Computed values

[r2SCAN meta-GGA] CuCoVO5H (P212121): shear elastic modulus = 44 GPa, Young's modulus = 111 GPa
[r2SCAN meta-GGA] barium osmium iridium phosphide BaOsIrP2 (I-4m2): volume = 20.2 Å3/atom
[HSE06 hybrid DFT] Al4BaGeTe8 (C2): calculated smallest direct gap = 2.33 eV, calculated band gap with SOC = 1.91 eV
[r2SCAN meta-GGA] SrLi2GeS4 (I-42m), (110) facet: E_surf = 0.57 J m-2
[r2SCAN meta-GGA] LiBO2 (Pnma): volume = 9.6 Å3/atom; vs experiment: LiBO2 (P21/c): volume 9.26 Å³/atom (diffraction)
[HSE06+D3] In2SbAs (P-4m2): calculated bandgap energy = 0.32 eV; vs experiment: InAs0.50Sb0.50 (alloy, zinc blende, F-43m): band gap 0.11 eV (film, 5 K, magneto-infrared transmission)
[Boltzmann equation in PET-MAD, on a structure that the potential relaxed and DFT didn't] CsZnAl2As3 (P42/mmc), temperature: 300: directionally averaged lattice contribution to the thermal conductivity at 300 K (MLFF + BTE) = 5.77 W/(m·K), MLIP-BTE lattice thermal conductivity κL in the best-conducting direction at 300 K = 6.03 W/(m·K), smallest principal value of the MLIP-based BTE lattice thermal conductivity tensor at 300 K = 5.64 W/(m·K), lattice thermal conductivity anisotropy ratio κ_max/κ_min at 300 K (BTE, machine-learned potential) = 1.07, average isotopically pure lattice thermal conductivity at 300 K (BTE, machine-learning potential) = 5.81 W/(m·K), mean relative phonon linewidth at 300 K (BTE, machine-learning potential) = 1.05 %
[r2SCAN meta-GGA] Sc2MoTc3 intermetallic (P63/mmc), (10-10) facet: E_vac − EF = 3.60 eV
[r2SCAN meta-GGA] ruthenium vanadium oxide Ru2VO6 (P42/mnm): heat of formation = -1.64 eV atom⁻¹
[r2SCAN meta-GGA] lanthanum scandium antimonide LaScSb2 (R-3m): bulk modulus K = 62 GPa
[DD-RSH-CAM with spin-orbit coupling] GeIrSe (P21/c): calculated DD-RSH-CAM direct–fundamental gap difference Eg,dir − Eg = 0.16 eV
[DFT (PBEsol)] Fe2CoNi8 (C2/m): average phonon-limited current spin polarization = 96 %, phonon-limited current spin polarization P, maximized over direction = 97 %, absolute value of the average spin polarisation of the phonon-limited current = 96 %, ρel-ph (T = 300 K, lowest-resistivity direction) = 2.18 μΩ·cm
[r2SCAN meta-GGA] thallium barium nitride TlBa3N3 (P63/m): bulk modulus K = 54 GPa
[r2SCAN meta-GGA] LaSbSiO6 (P21/c): κph,a (300 K, r2SCAN BTE) = 2.87 W/(m·K), lattice thermal conductivity along the b axis at 300 K (BTE, r2SCAN) = 5.06 W/(m·K), κph ∥ c (300 K, BTE, r2SCAN) = 2.32 W/(m·K), phonon mean-free-path at a normalised accumulated thermal conductivity of 0.5 at 300 K (Peierls–Boltzmann equation, r²SCAN) = 18.8 nm, average LTC at 300 K excluding isotope scattering, from r2SCAN Boltzmann transport calculations = 3.49 W/(m·K), fractional four-phonon contribution to the inverse lifetime of heat-carrying phonons at 300 K from Boltzmann transport theory at the r2SCAN level = 4.9 %
[r2SCAN meta-GGA] HfCaGe2S6 (R3): shear elastic modulus = 15 GPa, Young's modulus = 38 GPa
[strained cells' stresses (r²SCAN)] GaAl3As4 (P-43m): longitudinal elastic stiffness given to AMSET = 136 GPa